First-principles data

DFT (r2SCAN) gives Ba3MnIrO6 (R-3c, #167) a total magnetic moment per atom of 0.36 μB/atom.
DFT (PBE) predicts that WC-type niobium nitride (+1% isotropic strain within the (0001) plane) (remark: without LO-TO splitting) has a top zone-centre optical mode of 509 cm-1.
DFT (PBEsol) predicts that orthorhombic lithium magnesium nitride (-1.5% isotropic strain within the (100) plane) has an atomic volume of 10.1 Å³/atom.
DFT (LDA) predicts that Ta4NbV3C4 (Pm, #6) (remark: doubtful: it includes the strain energy of another functional's geometry) has a ΔEf of -0.54 eV per atom.
PET-OMat-S (machine-learned potential) gives Au2InSb (P21/m, #11) (remark: without LO-TO splitting) a top zone-centre optical mode of 134 cm-1.
MACE-MPA-0 (machine-learned potential) gives MgAl3 (Cmmm, #65) (-3% isotropic strain within the (001) plane) an atomic volume of 17.5 Å³/atom.
DFT (r2SCAN) gives VTaGe4 (Pmc21, #26) (uniaxial strain ∥ [001]: -1%) an atomic volume of 16.0 Å³/atom.
DFT (PBEsol) gives CrTaS4 (Cmmm, #65) (uniaxial strain ∥ [010]: -1.5%) a distance from Cr to its farthest first-shell neighbor of 2.332 Å and an average strain perpendicular to the loading direction of 0.262 %.
PBE+D3 predicts that HgMg3S3Te (Cm) (remark: doubtful) has a hole effective mass (harmonic mean over directions) of 0.491 mₑ.
Tersoff (force field) gives GeSi2 (Imma, #74) (P = 1.5 GPa) a lowest zone-center optical phonon frequency (negative if imaginary) of 159.7 cm-1.
DFT (PBE) predicts that HfFe5Sn2Ge2 (Cm, #8) ((100) plane strained biaxially by +3%, remaining dimensions unchanged) has a total magnetic moment per atom of 0.90 μB/atom.
DFT (LDA) gives PbNbCSn (P3m1, #156) a N(E) within ~0.4 eV of EF of 0.534 states/eV per atom.
LDA (VWN) predicts that CdZn3O4 (P3m1, #156) ([0001] axis strained by +4.5%, remaining dimensions unchanged) (remark: doubtful: the gap is so narrow that the bands may be crossed or inverted) has a theoretical Eg^dir of 0.062 eV. When CdZn3O4 (alloy, P63mc) is measured, the band gap is 2.46 eV (film, near-band-edge luminescence).
PBE0 gives GeTiO3 (Amm2, #38) a theoretical Eg^dir of 4.099 eV.
DFT (PBEsol) gives TiCoSi (P-62m, #189) a N(E) within ~0.2 eV of EF of 0.723 states/eV per atom.
SevenNet-l3i5 (machine-learned potential) predicts that gallium-I (+2.4% isotropic strain within the (100) plane) (remark: without LO-TO splitting) has a top zone-centre optical mode of 173 cm-1. Experimentally, unstrained Ga (Cmce) has a highest zone-centre phonon of 246 cm⁻¹ (Raman scattering).
RPBE predicts that SnGe3O8 (C2/m) (+0.5% uniaxial strain along [001]) has a hole effective mass (harmonic mean over directions) of 1.375 mₑ.
DFT (PBEsol) gives AuLiAl4 (Cccm, #66) a ΔEf of -0.19 eV per atom.
DFT (r2SCAN) predicts that LiZnMnF6 (P321, #150) has a maximum local spin moment of 3.770 Bohr magnetons.
MACE-MPA-0 (machine-learned potential) gives Ba2TiTaO6 (Fm-3m, #225) an atomic volume of 13.8 Å³/atom.
PET-OMat-S (machine-learned potential) gives α-lanthanum sulfide (+0.5% isotropic strain within the (001) plane) a strain-induced change in total energy of 0.451 meV atom⁻¹ and an average in-plane stress (σxx + σyy)/2 (tensile > 0) of 0.573 GPa.
rev-vdW-DF2 predicts that PbBeS2 (P-6m2, #187) has an atomic volume of 24.0 Å³/atom.
DFT (PBEsol) predicts that SrMgO2 (Pnma) has a ΔEf of -2.75 eV per atom.
DFT (PBEsol) gives Ba3IrMn2O9 (R3m, #160) a total magnetic moment per atom of 0.07 μB/atom.